r2SCAN+rVV10 gives Cu₂Se [P4₃2₁2] a volume of 16.1 Å³ per atom. When Cu2Se (F-43m) is measured, the volume is 16.60 Å³/atom (diffraction).